Simulation summary

Calculations on CsCl-type TlBr (Pm-3m) with r2SCAN+rVV10 yield an orientation-averaged shear modulus G of 12.3 GPa, an isotropic Young's modulus of 32.1 GPa, an isotropic Poisson's ratio of 0.310, a second-order elastic constant C11 of 46.2 GPa, a second-order elastic constant C12 of 19.3 GPa and a second-order elastic constant C13 of 19.3 GPa. When TlBr (Pm-3m) is measured, the shear modulus is 8.9 GPa, the Young's modulus is 23 GPa, the Poisson's ratio is 0.324 (CsCl type, single crystal, 293 K, Hill average of single-crystal constants, ultrasonic pulse), the C11 is 37.6 GPa (cubic, single crystal, 298 K) and the C12 is 14.58 GPa (cubic, single crystal, 298 K).
With AM05, we obtain for CoGa3 (No. 136) an average volume per atom of 15.1 Å^3/atom. When it is measured, the volume is 15.64 Å³/atom (diffraction).
With HSE06, we obtain for spinel silver orthomolybdate (remark: the highest polar mode's) a zone-center transverse-optic mode frequency ω_TO of 801 cm-1.
With r2SCAN, we obtain for MnP-type chromium monoarsenide a binding energy per atom relative to free atoms of 3.58 eV atom⁻¹.
Calculations on C15 YIr2 (No. 227) with r2SCAN+D3 yield an enthalpy of formation of -0.87 eV atom⁻¹. Measurements on it find a formation enthalpy of -178 kJ/mol (give or take 0.029, by direct-synthesis calorimetry).
Calculations on Ba2TbNbO6 (No. 87) with B3LYP yield an average volume per atom of 15.6 Å^3/atom. When Ba2TbNbO6 (I4/m) is measured, the volume is 15.19 Å³/atom (diffraction).
Calculations on Magnéli phase tetratitanium heptaoxide with PBEsol yield a total magnetic moment per atom of 0.06 μB/atom.
With r2SCAN, we obtain for CdSc2S4 (No. 227) a lattice parameter a of 10.770 angstrom. In experiments on it, a = 10.733 Å (spinel).
Calculations on magnetite (Fe3O4) (Fd-3m) with vdW-DF2 yield an enthalpy of formation of -1.56 eV atom⁻¹. When it is measured, the formation enthalpy is -1118.4 kJ/mol (magnetite, 298.15 K).
With BLYP, we obtain for clathrate-I Ba4Au3Ge20 a longitudinal sound velocity of 3.26 km/s, a transverse speed of sound of 1.59 km/s and a θ_Debye of 178 K. Experimentally, it has a Debye temperature of 249 K (type-I clathrate, calorimetric, heat capacity).
With optB88-vdW, we obtain for LiFePO4 (Pnma) (remark: in its own antiferromagnetic order) a total magnetic moment per atom of 0.00 μB/atom. When LiFePO4 (Pnma) is measured, the saturation moment per atom is 0.6286 μB (orthorhombic olivine, single crystal, in a saturating field, 5 K, pulsed-field magnetization).
Calculations on Ba2V4Te3O18 (No. 15) with MS2 yield an enthalpy of formation of -2.17 eV atom⁻¹.